[TPSS] monoclinic ordered Hf0.5Zr0.5O2 [Pc], neutral Zr monovacancy, 24-atom supercell, referenced to the pure elements (remark: doubtful: it includes the strain energy of another functional's geometry): ΔE_f = 16.60 eV
[PBEsol] Mg3Sn [P63/mmc], (0001) surface, 7.7 Å film: calculated bandgap = 0.00 eV
[optB88-vdW] monoclinic ordered Sn0.5Ge0.5S0.125Se0.625Te0.25 [Pm] (remark: doubtful: the cell and its end members may not have kept one structure): mixing enthalpy with respect to Pm Ge8SSe5Te2 and Pm Sn8SSe5Te2 = 21.23 meV atom⁻¹
[PBEsol] Ta2O5 [Cmmm], Ti substituting for Ta, under +0.8% of biaxial strain in the (001) plane, 1 in 12: unit-cell parameter a = 3.870 Å, b lattice parameter = 13.11 Å, unit-cell parameter c = 3.849 Å, mean distance between the dopant and its 6 nearest neighbours = 2.002 Å, change in cell volume per atom = -0.203 %
[LDA] TlGaSe2 [I4/mcm], (100) surface, 7.8 Å film: mean distance to the closest neighbouring atom = 2.598 Å, slab thickness between the outermost nuclei = 6.455 Å, shortest interatomic contact = 2.389 Å
[PBE] tetragonal AuCsBr3(1 0 0), 7.9 Å thick film: IP = 6.38 eV
[PBE] orthorhombic NiCoSi4(1 0 0) [Pmmn], 7.6 Å thick film: work function Φ = 4.96 eV
[PBE] trigonal TaSiC2 [P3m1], In at the Ta position (site 1 of 2), biaxially strained by +1.5% in the ordered crystal's own (0001) plane, 1 out of 8 (remark: doubtful: the average over energy may be far from the value at the Fermi level itself, and can even change the other way): electronic density of states near the Fermi level (within about 0.4 eV) = 0.220 states/eV per atom
[rVV10] WMoS2Te2 [Cm], sheet, 2 layers: IP = 5.05 eV
[HSE06@PBE] trigonal magnesium silicon nitride(11-20) [P3m1], 6.2 Å thick film: calculated bandgap = 3.13 eV; vs observed: bulk MgSiN2 (wurtzite-type superstructure, orthorhombic, Pna21): band gap 5.6 eV (powder, X-ray absorption and emission spectroscopy)
[PBE] spinel cadmium aluminum selenide, neutral Cd monovacancy, 28-atom supercell, referenced to the pure elements: ΔE_f = 2.76 eV
[PBE] monoclinic Al2Ni3Sb2(0 1 0) [Cm], 5.9 Å thick film: specific surface energy = 1.11 J/m^2
[WC] Sn2CGe [R3m], (11-20) surface, 7.7 Å film (remark: doubtful: it includes the strain energy of another functional's geometry): specific surface energy = 0.63 J/m^2
[vdW-DF-cx] orthorhombic Cu4CoIrMoW [Amm2] (remark: doubtful: it includes the strain energy of another functional's geometry): mixing enthalpy with respect to Amm2 WMoIrCo5 and Amm2 WMoIrCu5 = 35.06 meV atom⁻¹
[r²SCAN+rVV10] tetragonal Cu3Pd [P4/mmm], neutral Cu monovacancy (site 1 of 2), -2% biaxial (001) strain, 32-atom supercell, Pd-rich conditions (remark: doubtful: it includes the strain energy of another functional's geometry): ΔE_f = 1.20 eV
[PBE] rhombohedral BiAu2InSb2(11-20) [R3m], 9.3 Å thick film: work function Φ = 4.28 eV
[HSE06@PBE] ferroelectric lithium tantalate(11-20), 7.7 Å thick film: IP = 8.19 eV
[PET-OMAD-S (machine-learned potential)] hexagonal PbCuLi(11-20) [P6_3/mmc], 4.7 Å thick film: specific surface energy = 0.64 J/m^2
[r2SCAN] orthorhombic Ta2F [Fmmm], C at the F position, 1-in-12 replacement: electronic density of states near the Fermi level (within about 0.4 eV) = 0.638 states/eV per atom
[PBEsol] orthorhombic GaAl2BNP3 [Amm2] (remark: doubtful): polycrystalline shear modulus in the Voigt-Reuss-Hill approximation = 69.99 GPa, modulus of elasticity (Hill average) = 174.9 GPa, Poisson's ratio (Voigt–Reuss–Hill average) = 0.249, H_V (empirical estimate) = 10.57 GPa, polycrystalline longitudinal elastic wave velocity v_l = 8.059 km/s, transverse acoustic velocity v_T in polycrystalline form = 4.657 km/s
[LDA] InSn4 [Ccce]: formation energy = 0.05 eV atom⁻¹
[HSE06@PBE] LaAlH6 [R-3m], (11-20) surface, 6.4 Å film: IP = 5.89 eV
[PET-OMAD-S (machine-learned potential)] triclinic Mg4Ge4SN7 [P1], far configuration: energy of the pair relative to the two isolated defects = 0.923 eV
[PBEsol+D3(BJ)] trigonal Si2CGe(11-20) [P3m1], 5.2 Å thick film: work function Φ = 4.96 eV
[PBEsol] AuGaTe2 [R3m], (11-20) surface, 4.4 Å film: specific surface energy = 0.14 J/m^2
[PBEsol] tetragonal Ru2YP2 [I4/mmm]: unit-cell parameter a = 4.008 Å, unit-cell parameter c = 9.494 Å, ρ = 7.687 g/cc, mean distance to the closest neighbouring atom = 2.478 Å, shortest interatomic contact = 2.330 Å
[r2SCAN] monoclinic ordered W0.5Mo0.5O3 [Pm]: calculated bandgap = 1.64 eV
[r2SCAN] orthorhombic titanium monosilicide [Cmmm], Mg at the Ti position, 1-in-16 replacement: electronic density of states near the Fermi level (within about 0.4 eV) = 0.549 states/eV per atom
[vdW-DF-cx] 1T-hafnium disulfide [P-3m1], 2D form, 3-layer slab: calculated minimum direct band gap = 1.858 eV
[optB86b-vdW] PtNiCuAl3 [R3m], Ge substituting for Ni, 1 in 4: electronic density of states near the Fermi level (within about 0.4 eV) = 0.439 states/eV per atom
[r2SCAN] PdNi2 [P-3m1], (10-10) surface, 11.4 Å film: work function Φ = 4.71 eV
[r2SCAN] HfZr2TiN4 [Pmm2], neutral Zr-on-Ti antisite, 32-atom cell: average outward breathing displacement of the defect's nearest neighbours = 0.040 Å, maximum host-atom displacement Δr_max = 0.042 Å